DFT results

[r²SCAN] YAlO3 [R-3c]: V/N = 10.1 Å³/atom [experiment: YAlO3 (P63/mmc): volume 12.34 Å³/atom (diffraction)]
[GGA-PBE] Hf2ZrTa3N6 [P-62m]: V/N = 11.3 Å³/atom
[GGA-PBEsol] Hf4ZnSn [C2/m]: V/N = 20.2 Å³/atom
[GGA-PBEsol] Ge3STe2 [Cm]: V/N = 23.7 Å³/atom
[GGA-PBE] CrCoCu [Imm2]: V/N = 11.2 Å³/atom
[r²SCAN] PTaO4 [Cmmm]: V/N = 9.5 Å³/atom
[GGA-PBE] InN: V/N = 16.0 Å³/atom [experiment: volume 15.39 Å³/atom (diffraction)]
[r²SCAN] InSb: V/N = 35.2 Å³/atom [experiment: volume 34.12 Å³/atom (diffraction)]
[GGA-PBE] PtPd [I41/amd]: V/N = 15.4 Å³/atom
[r²SCAN] ScAl5N6 [C2/m]: V/N = 8.8 Å³/atom
[PET-OMat-S (machine-learned potential)] Hf2ZrTiN4 [C2/m]: V/N = 11.4 Å³/atom
[MACE-MPA-0 (machine-learned potential)] FeNiB2 [Pmn21] (remark: doubtful: it relaxed to a cell whose proportions differ from the given one's by over 8%): V/N = 7.9 Å³/atom